Computed values

When Sb on the Si site in zinc-blende Si0.5Ge0.5 (1 of 16 replaced) is calculated with GGA-PBEsol, the cell parameter a is 5.568 Å, the ⟨d_NN⟩ (dopant site, 4-fold coordination) is 2.630 Å and the atomic volume change ΔΩ/Ω_0 is 1.560 %. When titanium orthosilicate(010) surface (space group Cmmm, #65) (slab thickness = 12.7 Å) is calculated with rSCAN, the EA is 6.68 eV. When Zr2W2C3 (space group R3m, #160) is calculated with LDA, the density of electronic states g(E) within roughly 0.4 eV on either side of the Fermi level is 0.391 states/eV per atom. We ran r²SCAN+D4 on BeTe (space group F-43m) and found that its atomic volume is 22.4 Å³/atom. We ran GGA-PBE on RhCoPtAl3 (space group P4mm, #99) and found that its cell parameter a is 2.998 Å and its c is 8.907 Å. When a neutral native Sb interstitial in ordered Ga0.25Al0.75Sb0.5As0.5 (space group Amm2, #38) (32-atom supercell) is calculated with r²SCAN (remark: doubtful), the total spin moment per cell is 0.004 μ_B and the largest local spin magnetic moment μ_spin is 0.002 μ_B. When ordered Hf0.5Zr0.5SSe (space group C2, #5) is calculated with LDA, the electron effective mass m* is 0.87 mₑ. When a sheet of Bi4Sb4SeS3Te8 is calculated with HSEsol (remark: doubtful: it includes the strain energy of another functional's geometry), the enthalpy of mixing from the two-dimensional end members BiSbSeTe2 and BiSbSTe2 of the same structure type is -0.091 meV/atom. When ordered Al0.625Ga0.375N (space group Cm, #8) is calculated with PET-MAD-S 1.6+D3(BJ) (machine-learned potential), the atomic volume is 10.7 Å³/atom. We ran GGA-PBE on a film, in (0001) orientation, of alumina (with a thickness of about 9 Å) and found that its ionization potential is 6.59 eV. We ran optB88-vdW on Bi on the Te site in ordered PtS0.5SeTe0.5 (space group Pm, #6) (1 of 4 replaced) and found that its density of electronic states g(E) within roughly 0.4 eV on either side of the Fermi level is 0.273 states/eV per atom. When Si2P2S (space group Cmc2_1, #36) is calculated with GGA-PBEsol, the formation enthalpy is -0.27 eV atom⁻¹. We ran GGA-PBE on Ga on the Ge site (4-fold site) in LaIrGe3 (space group I4mm, #107) (Ga doping level: 16.7%) and found that its density of electronic states g(E) within roughly 0.4 eV on either side of the Fermi level is 0.335 states/eV per atom. We ran RPBE on TiNbGe2 (space group Cmmm) and found that its density of electronic states g(E) within roughly 0.2 eV on either side of the Fermi level is 0.518 states/eV per atom and its Fermi velocity averaged over the Fermi surface is 4.219 10⁵ m/s. We ran HSE06@PBE on a film, in (110) orientation, of disilicon dinitride oxide (about 14 Å thick, with antimony in place of the outermost nitrogen) and found that its EA is 4.11 eV. When hafnium oxysulfide(001) surface (space group P2_13, #198) (slab thickness = 11.3 Å) is calculated with GGA-PBEsol, the EA is 3.00 eV. We ran PBE+D4 on indium phosphide(110) surface (slab thickness = 14.5 Å) and found that its EA is 4.21 eV. Measurements on it find an electron affinity of 4.4 eV ((110) face, derived from the photoelectric threshold). When the (11-20) surface of AgTlSe2 (space group R3m) (6.5 Å film) is calculated with GGA-PBEsol, the ionization potential is 5.28 eV. When Ge2Si(11-20) surface (space group P3m1, #156) (H-passivated thin film, t = 4.0 Å) is calculated with GGA-PBEsol, the distance between the slab's top and bottom atomic planes, not counting H is 1.970 Å and the minimum interatomic distance excluding H atoms is 2.384 Å. When a sheet of HfZr2SeS5 is calculated with HSE (remark: doubtful: it includes the strain energy of another functional's geometry), the enthalpy of mixing from the two-dimensional end members Hf3SeS5 and Zr3SeS5 of the same structure type is 0.411 meV/atom. When lead metastannate(110) surface (space group Cmcm, #63) (slab thickness = 12.4 Å) is calculated with PBEsol0, the ionization potential is 6.49 eV. When a neutral native Sc interstitial in NaCl-type scandium phosphide (phosphorus-rich, 32 atoms/cell) is calculated with PW91 (remark: doubtful: it includes the strain energy of another functional's geometry), the defect formation energy is 7.18 eV. We ran GGA-PBE on N on the O site (site 4 of 4) in ordered Ge0.25Si0.75O2 (space group P2/m, #10) (N doping level: 12.5%) and found that its total spin moment per cell is 1 μ_B and its largest local spin magnetic moment μ_spin is 0.557 μ_B. When F substituting for C (site 2 of 2) in W2C (space group P-31m) (1 in 9) is calculated with GGA-PBEsol, the density of electronic states g(E) within roughly 0.4 eV on either side of the Fermi level is 0.502 states/eV per atom. We ran GGA-PBE on Ti3VWSi3 (space group P6_322, #182) and found that its atomic volume is 14.9 Å³/atom. We ran PET-OMat-S (machine-learned potential) on Nb5Te4(001) surface (space group I4/m, #87) (slab thickness = 3.6 Å) and found that its surface energy per unit area is 1.06 J/m2. We ran HSE on LaScBi2Al4O12 (space group P-42m, #111) and found that its calculated E_gap is 3.71 eV. We ran r²SCAN on Hg4SeTe3 (space group Pmm2) (remark: doubtful: it includes the strain energy of another functional's geometry) and found that its formation enthalpy is -0.23 eV atom⁻¹. We ran HSE06@PBE on the (100) surface of matlockite PbFCl (space group P4/nmm) (8.0 Å film) and found that its calculated minimum direct band gap is 4.899 eV. Measurements on bulk PbFCl (P4/nmm) find an optical gap of 4.59 eV (single crystal, transmission edge). When a film, in (100) orientation, of TaZrN (about 8 Å thick, with hafnium in place of the outermost zirconium) is calculated with GGA-PBE, the calculated E_gap is 0.00 eV. When a neutral interstitial Li atom in α-tin monoxide (biaxially strained by -0.75% in the (001) plane, supercell of 32 atoms, oxygen-rich) is calculated with vdW-DF (remark: doubtful: it includes the strain energy of another functional's geometry), the defect formation energy is 0.23 eV. When a 2D slab of SnPb3O4 (space group I4mm, #107) (3-layer slab) is calculated with LDA (remark: doubtful), the EA is 2.39 eV.